{"compound": "Sn2Ta2O7", "space_group": "Fd-3m", "method": "rVV10", "E_form [eV/atom]": -2.4}
{"compound": "InSb2S4Cl", "space_group": "C2/m", "method": "r2SCANh", "E_form [eV/atom]": -0.6}
{"compound": "elpasolite Cs2NaBiCl6", "method": "MS2", "E_form [eV/atom]": -1.7}
{"compound": "alpha-MoSi2", "space_group": "I4/mmm", "experiment": "formation enthalpy = -131.9 kJ/mol (tetragonal)", "method": "PBE+D3", "E_form [eV/atom]": -0.6}
{"compound": "body-centered orthorhombic BeH2", "experiment": "BeH2 (phase not stated): formation enthalpy = -4.6 kcal/mol (298.15 K)", "method": "DFT-PBE", "E_form [eV/atom]": -0.1}
{"compound": "LaCuOSe", "space_group": "P4/nmm", "method": "r2SCAN+D4", "E_form [eV/atom]": -2.2}
{"compound": "calcite-type ZnCO3", "experiment": "formation enthalpy = -812.5 kJ/mol (smithsonite, 298.15 K)", "method": "rev-vdW-DF2", "E_form [eV/atom]": -1.5}
{"compound": "beta-Bi2Mo2O9", "method": "vdW-DF-cx", "E_form [eV/atom]": -1.8}
{"compound": "TmPt3", "space_group": "Pm-3m", "experiment": "formation enthalpy = -364.4 kJ/mol (powder, direct synthesis calorimetry)", "method": "LAK", "E_form [eV/atom]": -1.1}
{"compound": "ZnCr2Se4", "space_group": "Fd-3m", "method": "DFT-PBEsol", "E_form [eV/atom]": -0.5}
{"compound": "monoclinic CsH2PO4", "space_group": "P21/m", "experiment": "formation enthalpy = -374 kcal/mol (298 K)", "method": "PBE0", "E_form [eV/atom]": -1.9}
{"compound": "CsGeI3", "space_group": "R3m", "method": "hybrid DFT (HSE06)", "E_form [eV/atom]": -0.9}
{"compound": "Cs2AgSbCl6 double perovskite", "method": "HSE06+D3", "E_form [eV/atom]": -1.5}
{"compound": "Be4Si2O7(OH)2", "space_group": "Cmc21", "method": "DFT (r2SCAN)", "E_form [eV/atom]": -2.7}
{"compound": "cuprostibite (Cu2Sb)", "experiment": "formation enthalpy = -12.6 kJ/mol (298 K)", "method": "RPBE", "E_form [eV/atom]": 0.0}
{"compound": "ScSI", "space_group": "Pmmn", "method": "DFT-PBEsol", "E_form [eV/atom]": -1.7}
{"compound": "1T-PdTe2", "experiment": "formation enthalpy = -75.75 kJ/mol (298.15 K, solution calorimetry)", "method": "SCAN", "E_form [eV/atom]": -0.4}
{"compound": "Pb2VO2(SeO3)2Cl", "space_group": "P21", "method": "r2SCAN+rVV10, corrected for spin-orbit coupling", "E_form [eV/atom]": -1.5}
{"compound": "Cu2ZnSnSe4", "space_group": "I-42m", "experiment": "Cu2ZnSnSe4 (I-4): formation enthalpy = -392 kJ/mol, or -0.5079 eV/atom (calorimetry of direct synthesis from the elements)", "method": "optB88-vdW", "E_form [eV/atom]": -0.4}
{"compound": "Cu2MnIn", "space_group": "Fm-3m", "method": "optB86b-vdW", "E_form [eV/atom]": 0.1}
{"compound": "rhombohedral CsGeBr3", "space_group": "R3m", "method": "revTPSS", "E_form [eV/atom]": -1.2}
{"compound": "Cs2Hg6S7", "space_group": "P42nm", "method": "r2SCAN+rVV10", "E_form [eV/atom]": -0.5}
{"compound": "CsCl-type CsI", "space_group": "Pm-3m", "experiment": "formation enthalpy = -346.6 kJ/mol, or -1.796 eV/atom (298.15 K, evaluated thermochemical data)", "method": "DFT (LDA)", "E_form [eV/atom]": -1.6}
{"compound": "Tl2Cu2SnS4", "space_group": "Ibam", "method": "DFT (LDA)", "E_form [eV/atom]": -0.3}